[PBEsol] trigonal InGaP2 [P3m1, No. 156], (11-20)-oriented surface, thickness t = 6.1 Å: electron affinity = 4.39 eV
[PBEsol] BiTaTe4 [Pmn21], (100) surface, 7.7 Å film: electron affinity = 4.34 eV
[PBE+D3(BJ)] Ga4Te2SeS [Pm], sheet, 2 layers (remark: doubtful): electron affinity = 4.24 eV
[r²SCAN] orthorhombic tantalum(V) oxide (Ta2O5) [Cmmm, No. 65], (100)-oriented surface, thickness t = 9.7 Å: electron affinity = 3.62 eV [expt.: Ta2O5 (phase not stated): electron affinity = 3.3 eV]
[PBEsol] rhombohedral lithium metaniobate [R3c, No. 161], (11-20)-oriented surface, thickness t = 5.1 Å: electron affinity = 2.80 eV [expt.: LiNbO3 (R3c): electron affinity = 1.5 eV]
[PBEsol] orthorhombic SnSi2 [Imma, No. 74], (100)-oriented surface, 8.1-Å-thick slab passivated with hydrogen: electron affinity = 3.83 eV
[PBEsol] cinnabar cadmium(II) telluride [P3121, No. 152], (10-10)-oriented surface, thickness t = 5.2 Å: electron affinity = 4.73 eV [expt.: CdTe (F-43m): electron affinity = 4.28 eV (p-type)]
[r²SCAN] orthorhombic zinc tin nitride (ZnSnN2) [Pca21, No. 29], (100)-oriented surface, thickness t = 8.9 Å: electron affinity = 4.92 eV
[HSE06@PBE] orthorhombic SiGeO4 [Cmmm, No. 65], (010)-oriented surface, thickness t = 6.2 Å: electron affinity = 5.28 eV
[PBEsol+SOC] antifluorite dilithium selenide, (111)-oriented surface, thickness t = 17.4 Å: electron affinity = 1.50 eV
[HSE06@PBE] α-gallia [R-3c, No. 167], (10-11)-oriented surface, thickness t = 6.3 Å: electron affinity = 4.93 eV [expt.: Ga2O3 (β): electron affinity = 4 eV (bulk)]
[rVV10] GeBiInTe4 [R3m], sheet, 1 layer (remark: doubtful): electron affinity = 4.71 eV
[HSE03] hexagonal boron monoarsenide (BAs) [P63/mmc, No. 194], nanosheet, 3L: electron affinity = 4.90 eV
[PBE] AuAgI2 [R3m], (11-20) surface, 4.6 Å film: electron affinity = 3.33 eV
[r²SCAN] trigonal Si2GeSn [P3m1, No. 156], (11-20)-oriented surface, 4.1-Å-thick slab passivated with hydrogen: electron affinity = 2.84 eV
[PBE+D3(BJ)] monoclinic tungsten sulfide selenide (WSeS) [C2/m, No. 12], nanosheet, 1 layer thick: electron affinity = 3.52 eV
[PBE+D3(BJ)] monoclinic Mg2Ge3O8 [C2/m, No. 12], (100)-oriented surface, thickness t = 9.7 Å: electron affinity = 2.30 eV
[LDA] BiSbSe2Te, nanosheet: electron affinity = 5.14 eV
[r²SCAN+rVV10] monoclinic InGa5Te6 [Cm, No. 8], nanosheet, 2L: electron affinity = 3.92 eV
[PBE] orthorhombic indium monoiodide (InI) [Cmcm, No. 63], nanosheet, 3L: electron affinity = 3.09 eV
[PBEsol] TiGeO4 [Cmmm], (010) surface, 6.4 Å film: electron affinity = 6.06 eV
[PBEsol] chalcopyrite CdGeAs2 [I-42d], (110) surface, 8.4 Å film: electron affinity = 4.42 eV
[HSE03] rhombohedral Al2TeSe [R3m, No. 160], nanosheet, 3L (remark: doubtful): electron affinity = 3.52 eV
[HSE06@PBE] orthorhombic boron nitride (BN) [Fmm2, No. 42], nanosheet, 3L: electron affinity = 1.41 eV [expt.: BN (cubic, F-43m): electron affinity = -0.3 eV]
[r²SCAN+D3(BJ)] rhombohedral In2SeS [R3m, No. 160], nanosheet, 2L: electron affinity = 4.37 eV
[PBEsol] orthorhombic HgZn2S2Se [Imm2, No. 44], (100)-oriented surface, thickness t = 7.9 Å: electron affinity = 4.21 eV
[WC] CoIrCl6, sheet: electron affinity = 5.33 eV
[PBEsol] rhombohedral AuCu3O2 [R-3m, No. 166], (0001)-oriented surface, thickness t = 5.8 Å: electron affinity = 5.12 eV
[LDA] trigonal Ge2Sc2Se5 [P-3m1, No. 164], nanosheet, 2L: electron affinity = 5.22 eV
[HSE06] rock salt sodium bromide [Fm-3m, No. 225], (110)-oriented surface, thickness t = 10.6 Å: electron affinity = 2.08 eV [expt.: NaBr (Fm-3m): electron affinity = 0.4 eV (experimental parameter quoted from the review by Poole et al.)]
[r²SCAN] trigonal Hf3S3Te2Se [P31m, No. 157], nanosheet, 2L: electron affinity = 4.80 eV
[r²SCAN+rVV10] tetragonal sodium lanthanum oxide (NaLaO2) [I41/amd, No. 141], (001)-oriented surface, thickness t = 14.2 Å: electron affinity = 0.91 eV